Calculations on tetragonal Cs$_{2}$OsCl$_{2}$Br$_{4}$ in I4/mmm with SevenNet-0 (machine-learned potential) yield a bulk modulus of 7 GPa.
With r2SCAN, we obtain for rhombohedral RbCuF$_{6}$ in R$\bar{3}$ (on the lattice of RbAuF6) a theoretical band gap of 1.1 eV.
Calculations on hexagonal InN in P$\bar{6}$m2 with OFR2 yield a density of states within about 0.2 eV of the Fermi level of 0.167 states/eV per atom and a mean Fermi velocity of 3.759 10⁵ m/s.
As measured, NbRu2Al (Fm-3m) has a volume of 14.43 Å³/atom (diffraction). Calculations on L21 NbRu$_{2}$Al with PET-OMat-S (machine-learned potential) yield a volume of 15 Å³/atom.
Calculations on tetragonal MoCoPt$_{2}$ in P4/mmm with PET-OMat-S (machine-learned potential) yield a volume of 14 Å³/atom.
Calculations on YTiTa2O8 in I-4 with r2SCAN yield a volume of 11 Å³/atom.
With r2SCAN, we obtain for triclinic AgAu$_{3}$Hg$_{4}$S$_{4}$ in P$\bar{1}$ (+1.5% biaxial strain in the (100) plane) a volume of 25 Å³/atom.
Calculations on C20H16Br2 in P-1 (+0.8% biaxial strain in the (001) plane) with HSE06+D3 yield a theoretical band gap of 4.2 eV.
Calculations on cubic TiMn$_{2}$ in Fd$\bar{3}$m (spins up-up-down-down) with r2SCAN (remark: doubtful: it includes the strain energy of another functional's geometry) yield an energy relative to the parallel start of -13.41 meV per Mn atom.
Calculations on tetragonal Sr$_{3}$Ge$_{2}$O$_{7}$ in I4/mmm (+3% uniaxial strain along [110]) with r2SCAN yield a mean electron mass of 0.36 m_e.
Calculations on monoclinic Ge$_{2}$HfZrO$_{6}$ in Pm with PBEsol yield a volume of 14 Å³/atom.
With r2SCAN, we obtain for MnPd3Ag4 in Immm (spins alternating (001) planes) a volume of 16 Å³/atom.
With PBEsol, we obtain for cubic CoPd$_{7}$ in Fm$\bar{3}$m an elastic constant C44 of 100.0 GPa, a largest spin moment on one atom of 2.164 μB, a Poisson's ratio (Hill average) of 0.345, a longitudinal speed of sound in a polycrystal of 5.039 km/s, a transverse speed of sound in a polycrystal of 2.449 km/s and an elastic Debye temperature of 338.5 K.
Calculations on tetragonal CsMg$_{4}$SbBi$_{2}$ in P4/mmm with PBEsol yield a hole mass (harmonic mean over directions) of 0.258 m_e, a shear modulus (Hill average) of 14.89 GPa, a Young's modulus (Hill average) of 36.58 GPa, an elastic constant C11 of 57.34 GPa and an elastic constant C12 of 10.09 GPa.
In experiments on SnO2 (P42/mnm), the band gap is 3.6 eV (n-type). With GW (G0W0 from PBEsol), we obtain for rutile SnO$_{2}$ in P4$_{2}$/mnm (+2.25% shear strain between [110] and [001]) a theoretical band gap of 2.7 eV.
Calculations on tetragonal IrCu$_{5}$ in P4/mmm with LDA yield an energy of formation of 0.1 eV/atom.
Calculations on BiOF in R-3m (+4.5% shear strain between [1-100] and [0001]) with PBEsol+D3 (remark: doubtful) yield a mean electron mass of 0.55 m_e.
Calculations on monoclinic Zr$_{2}$TiTe$_{6}$ in C2/m with r²SCAN+D3(BJ) yield a density of states within about 0.2 eV of the Fermi level of 0.299 states/eV per atom.
Measurements on Xe (P63/mmc) find a bulk modulus of 4.3 GPa (hcp, high-pressure phase). With vdW-DF3-opt2, we obtain for Xe in P63/mmc a bulk modulus of 4 GPa.
Calculations on hexagonal Ga$_{2}$CuAgO$_{4}$ in P$\bar{6}$m2 with r2SCAN yield an elastic constant C33 of 485.5 GPa, an elastic constant C44 of 21.32 GPa and a Poisson's ratio (Hill average) of 0.347.
With MACE-MPA-0 (machine-learned potential), we obtain for TaTiIr6 in P-6m2 an energy of formation of -0.6 eV/atom.
Calculations on rhombohedral CdHgSSe in R3m with Stillinger-Weber (force field) yield a lowest optical phonon at the zone centre (negative if imaginary) of 41.28 cm⁻¹.
Calculations on monoclinic C$_{2}$H$_{6}$N$_{4}$O$_{2}$ in P2$_{1}$/c with HSE06+D3 yield a theoretical smallest direct gap of 4.399 eV.
With rev-vdW-DF2, we obtain for monoclinic ZrSn$_{2}$S$_{4}$Se$_{2}$ in Cm (+1.6% uniaxial strain along [010]) (remark: doubtful) a hole mass (harmonic mean over directions) of 0.682 m_e.